Simulation summary

## Ag3GeS4 in Pmn2_1, orthorhombic, neutral vacancy on the germanium sublattice (V_Ge), pure-element reservoirs, 32-atom supercell
DFT (LDA) results
remark: doubtful: it includes the strain energy of another functional's geometry
formation energy: 1.99 eV

## TiSnSe4 in P2/c, sheet, 2 layers
HSE06+D3 results
CBM depth below vacuum: 5.34 eV

## Hg2NBr in P63/mmc, S substituting for Br (11-fold site), 1 in 8
DFT-HSE06 results
calculated max. energy gap near E_F: 0.992 eV
calculated HOMO-LUMO gap: 0.000 eV
total magnetization of the cell: 1 μ_B
largest on-site spin moment: 0.892 μ_B

## CaAg2GeSi in I4mm, tetragonal, (100)-oriented surface, 8.5 Å thin film
DFT-PBEsol results
work function φ: 4.00 eV

## Sc3Au2Zn4 in C2/m, monoclinic
optB86b-vdW results
DOS within ~0.4 eV of E_F: 0.649 states/eV per atom

## V2WB6 in P6/mmm, (10-10) surface, 4.5 Å film
DFT-r2SCAN results
mean NN distance: 1.918 Å
film thickness (nucleus to nucleus): 3.092 Å
shortest nearest-neighbor distance: 1.732 Å

## ZrTi3Si4O16 in C2
rigid-ion Morse (force field) results
remark: doubtful: it relaxed to a cell whose proportions differ from the given one's by over 8%
Debye temperature from elastic constants: 649.7 K

## ScHfP2 in I4_1/amd, tetragonal, (110)-oriented surface, 9.2 Å thin film
DFT-PBEsol results
surface formation energy: 1.77 J m⁻²

## BaNiSi in P4/nmm, tetragonal, (101)-oriented surface, 11.1 Å thin film
DFT-r2SCAN results
DOS within ~0.2 eV of E_F: 0.692 states/eV per atom

## MgCdZn2O4 in Pm, N substituting for O (next to 2 Cd, 1 Mg and 1 Zn), 6.25% N
DFT-r2SCAN results
total magnetization of the cell: 1 μ_B
largest on-site spin moment: 0.507 μ_B

## NiSi in Pmmn, orthorhombic, carbon incorporated on the silicon sublattice (C_Si), 1/16 substitution
GAM results
remark: doubtful: it relaxed to a cell whose proportions differ from the given one's by over 8%
substitution energy E_sub: 5.65 eV

## In7N2P3As2 in Cm, monoclinic
DFT-r2SCAN results
ΔH_f: -0.19 eV/atom

## Co2PtSi2, (100)-cut slab, film thickness ~13 Å, plane indexed on the ordered lattice, Ir replacing the outermost Co atoms
rev-vdW-DF2 results
calculated VBM–CBM gap: 0.00 eV

## CaCuAu3Al8 in C2/m, monoclinic
MACE-MPA-0 (machine-learned potential) results
V/N: 17.2 Å³ per atom

## LiB6C in Amm2, orthorhombic
DFT-r2SCAN results
lattice parameter a: 4.693 Å
lattice parameter b: 8.986 Å
c-axis length: 5.636 Å

## SrSnO3 in Cmcm, orthorhombic, lead incorporated on the tin sublattice (Pb_Sn), 1/6 substitution
DFT-HSE06 results
calculated max. energy gap near E_F: 3.477 eV
calculated HOMO-LUMO gap: 3.477 eV
experiment: undoped SrSnO3 (Pnma): band gap = 4.1 eV